First-principles data

## Nb9O (11-20) surface (space group P-3m1, #164)
DFT-r2SCAN results
work function Φ: 4.49 eV

## V2O5 (space group P42/mbc), face: (1 0 1)
DFT-r2SCAN results
remark: with most of the surface rearranged
contribution of {101} to the surface area of the equilibrium crystal shape (ECS): 0.0 %

## SiO2 (space group P212121, #19)
DFT-r2SCAN results
atomic volume: 15.0 Å3/atom
observed: SiO2 (P3221): volume 12.56 Å³/atom (diffraction)

## Li4Sr4Ga3AlN8 (space group P1, #1)
DFT-r2SCAN results
net magnetization: 0.00 μB per atom

## KBaPt3AuTl2In2 (space group Pm, #6)
DFT-PBEsol results
atomic volume: 24.6 Å3/atom

## Ag3GeTe4 (space group I-42m)
r²SCAN+rVV10 results
rigidity modulus: 10 GPa
modulus of elasticity: 27 GPa

## MgSc2O4 (space group Fd-3m)
DFT-r2SCAN results
rigidity modulus: 81 GPa
modulus of elasticity: 207 GPa

## YPtAl (100) surface (space group Pnma, #62)
DFT-r2SCAN results
work function Φ: 2.77 eV

## HfZrSe4 (space group P2/m)
r²SCAN+rVV10 results
E_f: -1.56 eV per atom

## Mg3N2 (space group Ia-3, #206)
r²SCANh results
E_f: -0.92 eV per atom
observed: formation enthalpy -461 kJ/mol (cubic)

## C16H17O2N (space group P21)
r²SCAN+D4 results
calculated energy band gap: 3.73 eV

## Cr4Nb9S16 (space group C2, #5)
DFT-r2SCAN results
density ρ: 5.18 g/cm³
formation energy ΔE_cp relative to the most competing phases: 63 meV/atom
cohesive energy per atom: 5.27 eV per atom

## ScMgHf14C8N8 (space group Pm, #6)
DFT-r2SCAN results
rigidity modulus: 196 GPa
modulus of elasticity: 467 GPa

## ZrTa2C3 (space group C2/m, #12)
DFT-PBEsol results
bulk modulus B: 308 GPa

## Tm2GaSiSe4 (space group P-3m1, #164)
DFT-HSE06 results
atomic volume: 27.8 Å3/atom

## K2TaNbO4 (space group Pmma, #51)
HSE06 with spin-orbit coupling results
calculated energy band gap: 2.06 eV